[LDA] In2Ag3Sn2 (space group C2/m): volume = 20.8 Å³ per atom
[HSE06] ZnP4 (space group P21/c): calculated smallest direct gap = 0.893 eV
[PBEsol] CdZn3S2Te2 (space group Cmm2), +1.5% uniaxial strain along [001]: hole mass (harmonic mean over directions) = 0.210 m_e, energy relative to the unstrained cell = 0.621 meV/atom, uniaxial stress, positive in tension = 0.674 GPa
[MACE-MPA-0 (machine-learned potential)] TaZrCu (space group I4mm): formation energy = 0.03 eV per atom
[MACE-MPA-0 (machine-learned potential)] δ1-molybdenum mononitride (remark: without LO-TO splitting): highest zone-center phonon = 520 cm⁻¹
[HSE06@PBE] GaAl2PAs2 (space group Imm2): calculated band gap = 2.17 eV
[PBE] Tl4VSnF12 (space group P-3m1): calculated band gap = 0.00 eV
[PET-OMAD-S (machine-learned potential)] K4ZnSbAs (space group R3m) (remark: without LO-TO splitting): highest zone-center phonon = 310 cm⁻¹
[rev-vdW-DF2] Ge3Si (space group P-4m2), -1% uniaxial strain along [001]: lowest optical phonon at the zone centre (negative if imaginary) = 81.44 cm⁻¹
[r²SCAN] BeTe (space group F-43m): density = 4.998 g/cm³, mean distance to the nearest neighbour = 2.452 Å, lattice constant a = 5.663 Å, mean distance from the Be site to its 4 nearest neighbours = 2.452 Å; vs experimental value: density = 5.09 g/cm³ (zincblende, calculated density), a = 5.627 Å (B3)
[r²SCAN] Ba2TiRuO6 (space group P4/mmm): density of states within about 0.2 eV of the Fermi level = 0.144 states/eV per atom, spin polarisation near the Fermi level = -83.20 %
[PET-OMAD-S (machine-learned potential)] CoNiSi4 (space group P4/mmm), -2.4% axial strain in the [100] direction: energy relative to the unstrained cell = 4.863 meV/atom, uniaxial stress, positive in tension = -5.025 GPa
[PBE] NdFe5P3 (space group Cmcm): volume = 13.4 Å³ per atom
[LAK] Si3CGe2 (space group P3m1): formation energy = 0.39 eV per atom
[r²SCAN] LiNiGe3O8 (space group Pc): largest spin moment on one atom = 1.990 μB
[PBEsol] C15 HfZn2 (space group Fd-3m): density = 10.86 g/cm³, mean distance to the nearest neighbour = 2.704 Å, lattice constant a = 7.232 Å, mean distance from the Zn site to its 6 nearest neighbours = 2.557 Å; vs experimental value: a = 7.32 Å (diffraction)
[PBE] Na2NiTiO4 (space group P2/m), +0.75% biaxial strain in the (100) plane: largest spin moment on one atom = 1.553 μB, energy relative to the unstrained cell = 0.681 meV/atom, mean in-plane stress, positive in tension = 1.698 GPa
[LDA] Nb2Te (space group P-3m1): density = 8.982 g/cm³, mean distance to the nearest neighbour = 2.785 Å, lattice constant a = 3.276 Å, lattice constant c = 18.71 Å, mean distance from the Nb site to its first shell of neighbours = 2.780 Å
[LDA] CaAl2 (space group I4/mmm), lattice parameters set to CaMg2 values: density of states within about 0.2 eV of the Fermi level = 0.479 states/eV per atom
[PBE] Co2PdPtCu4 (space group P4mm): lattice constant a = 2.683 Å, lattice constant c = 14.13 Å, density = 10.99 g/cm³, mean distance to the nearest neighbour = 2.555 Å, shortest distance from Pt to its first shell of neighbours = 2.604 Å, longest distance from Pt to its first shell of neighbours = 2.693 Å
[PBEsol] SrTl (space group Pm-3m): density of states within about 0.2 eV of the Fermi level = 0.567 states/eV per atom, mean Fermi velocity = 7.774 10⁵ m/s
[PBE] CdHgS2 (space group P-4m2), -1.5% biaxial strain in the (001) plane (remark: without LO-TO splitting): highest zone-center phonon = 270 cm⁻¹
[LAK] Mn5S4Se (space group R3m): magnetic moment = 2.50 μB per atom
[PBE+U] NiAs-type manganese selenide: largest spin moment on one atom = 4.521 μB
[HSE06@PBE] ordered Ba0.5Sr0.5ZrO3 (space group P4/mmm), +3% biaxial strain parallel to (001), zero out-of-plane strain: calculated smallest direct gap = 5.239 eV
[HSE06@PBE] CsAlO2 (space group Fd-3m), +1% biaxial strain in the (001) plane: calculated smallest direct gap = 6.135 eV
[PBEsol] alpha-lithium nitride, biaxial ε_∥ = +1%, (0001) plane (remark: doubtful): lowest optical phonon at the zone centre (negative if imaginary) = -78.95 cm⁻¹
[PW91] D03 Fe3Ga: lowest optical phonon at the zone centre (negative if imaginary) = 198.6 cm⁻¹
[PBE] MgCdZnO3 (space group P3m1), +4.5% uniaxial strain along [0001]: lowest optical phonon at the zone centre (negative if imaginary) = 62.62 cm⁻¹
[rVV10] PtMo3Te8 (space group Pmm2): formation energy = -0.10 eV per atom
[PBEsol] AgAlO2 (space group P63/mmc), +1.5% biaxial strain in the (0001) plane (remark: without LO-TO splitting): highest zone-center phonon = 763 cm⁻¹; vs experimental value: unstrained AgAlO2 (3-layer polytype, R-3m): highest zone-centre phonon = 711 cm⁻¹ (powder, Raman)
[PET-OMat-S (machine-learned potential)] Ag2Cu3NiSn2 (space group Pm): lowest optical phonon at the zone centre (negative if imaginary) = 54.11 cm⁻¹